| Compound | Space group | Case | lab value | Functional | Remark | Result |
|---|---|---|---|---|---|---|
| Re3TcGa2Al2Si4 | P4mm | - | - | hybrid DFT (HSE06) | - | computed minimum direct band gap 1.13 eV; computed band-gap energy (incl. SOC) 0.74 eV |
| RbLi3Sc2Sb2Te2 | R3m | - | - | r²SCAN+rVV10 | - | net magnetic moment μ 0.00 Bohr magnetons per atom |
| BaNb2O4 | P212121 | - | - | DFT (r2SCAN) | - | net magnetic moment μ 0.00 Bohr magnetons per atom |
| Bi3Ga5O12 | Ia-3d | - | - | a learned potential, on slabs that it relaxed and DFT didn't | - | weighted surface energy ⟨γ⟩ from the Wulff construction (slabs optimised with an ML potential, not with DFT) 1.24 J/m²; Wulff area fraction of the main facet family from slabs relaxed with a machine-learning potential but not with DFT 37 %; equilibrium morphology flatness from MLFF-optimised slabs without DFT re-optimisation 1; equilibrium crystal shape (ECS) elongation from MLFF-relaxed slabs without DFT relaxation 1; Wulff shape sphericity (MLIP-relaxed slabs, no DFT relaxation) 0.97 |
| Tl3TaS4 | I-43m | (3 1 0) surface | - | DFT (r2SCAN) | perhaps lowered by a distortion | surface energy per unit area 0.23 J/m² |
| LiNi16Si24Te8 | R-3m | (0001) surface, slab: large | - | learned potential, on a structure that it relaxed and DFT didn't | - | machine-learning force field (MLFF) adsorption energy ΔE_ads of H at a geometry relaxed only with the MLFF 0.86 eV |
| FeRuIrGe | P21/m | (1 0 0) surface | - | DFT (r2SCAN) | - | workfunction 4.70 eV |
| Rh2HfIn | I4/mmm | (2 1 3) surface | - | DFT (r2SCAN) | - | workfunction 4.25 eV |
| RbVN2 | C2/c | - | - | r²SCAN+rVV10 | - | area-averaged γ of the equilibrium crystal shape (ECS) 0.62 J/m²; area fraction of the dominant facet family in the Wulff shape 64 %; Wulff shape flatness 4.09; elongation of the Wulff shape 1.18; equilibrium crystal shape (ECS) sphericity Ψ 0.67; formation energy of a 5-nanometer particle -0.837 eV/atom |
| LiBaSrMg2AlN4 | P21/m | - | - | DFT (r2SCAN) | - | net magnetic moment μ 0.00 Bohr magnetons per atom |
| W2Sb2O11 | R32 | - | - | r²SCAN+D4 | - | E_form -1.86 eV/atom |
| RbK2NaMg6Sn2O12 | C2/m | (0 0 1) surface, against: ZnO | - | r²SCAN+rVV10 | - | ionisation potential from a semi-local functional 1.31 eV; electron affinity χ from a semilocal functional -2.75 eV |
| VSeS | Imma | (1 1 0) surface | - | DFT (PBEsol) | perhaps lowered by a distortion | surface energy per unit area 0.27 J/m² |
| MgRh2Ga | P63/mmc | (10-12) surface | - | DFT (r2SCAN) | - | workfunction 4.33 eV |
| Heusler LaAg2In | - | - | volume = 22.90 Å³/atom (diffraction) | DFT (r2SCAN) | - | average volume per atom 23.3 Å^3/atom |
| Ti2Ni4AlGe | P4/mmm | (001) surface, no spin | - | DFT (r2SCAN) | - | surface energy per unit area 2.08 J/m² |
| Nd3Y2Ge3 | P63/mcm | - | - | DFT (r2SCAN) | - | bulk modulus B 67 GPa |
| Sc4Ir3Sn | P4/mmm | - | - | DFT (PBEsol) | - | shear modulus 53 GPa; modulus of elasticity in tension 143 GPa |
| CsMgAs | P4/nmm | - | - | HSE06+D3 | - | average volume per atom 28.5 Å^3/atom |
| CaNiO3 | Pnma | - | - | r²SCAN+U | - | area-averaged γ of the equilibrium crystal shape (ECS) 0.90 J/m²; area fraction of the dominant facet family in the Wulff shape 55 %; Wulff shape flatness 1.2; elongation of the Wulff shape 2.55; equilibrium crystal shape (ECS) sphericity Ψ 0.81; formation energy of a 5-nanometer particle -1.743 eV/atom |
| PtCu6Ga | Fm-3m | - | - | DFT (r2SCAN) | - | shear modulus 49 GPa; modulus of elasticity in tension 134 GPa |
| WPd3 | P63/mmc | spin-paired calculation | - | DFT (r2SCAN) | - | shear modulus 89.3 GPa; modulus of elasticity in tension 238 GPa |
| Ga8Ti8O27S | P1 | - | - | hybrid DFT (HSE06) | - | computed band-gap energy (incl. SOC) 3.67 eV; calculated density 4.35 g/cm³; formation energy with respect to competing phases 99 meV atom⁻¹ |
| MnGa(PO4)2 | P-1 | - | - | r²SCAN+U | - | net magnetic moment μ 0.00 Bohr magnetons per atom |
| NaBa6Nb(BO3)6 | R-3 | (3-2-12) surface | - | r²SCAN+rVV10 | about 1.8 eV less on a face of like energy | ionisation potential from a semi-local functional 5.85 eV; electron affinity χ from a semilocal functional 2.56 eV |
| Cu3AsS4 | Pmn21 | - | smallest direct gap = 1.44 eV (optical and photocurrent spectra) | QSGW with the vertex | - | vertex-corrected QSGW direct band gap 0.92 eV |
| V2W3O14 | P21/m | - | - | r²SCAN+D4 | - | average volume per atom 12.9 Å^3/atom |
| Ge11Si5O32 | Cmmm | - | - | DFT (r2SCAN) | - | net magnetic moment μ 0.00 Bohr magnetons per atom |
| Ta5Pt2 | I4/mmm | - | - | DFT (r2SCAN) | - | calculated density 17.77 g/cm³; atomization energy per atom 7.70 eV/atom; total DOS at the Fermi energy 0.835 per eV per atom |
| MgTi3V2Si2O16 | P-4 | - | - | DFT (r2SCAN) | - | net magnetic moment μ 0.00 Bohr magnetons per atom |
| PdAuRe2N4 | P-6m2 | - | - | DFT (r2SCAN) | - | shear modulus 127 GPa; modulus of elasticity in tension 332 GPa |
| Mg15BeO16 | R3m | (10-11) surface | - | DFT (r2SCAN) | - | surface energy per unit area 1.75 J/m² |